DFT results

Within r2SCAN meta-GGA, RbGeCl3 in R3m is found to have a theoretical bandgap energy of 2.3 eV. As measured, RbGeCl3 (P21/m) has an optical gap of 3.9 eV (powder, UV-visible absorption edge).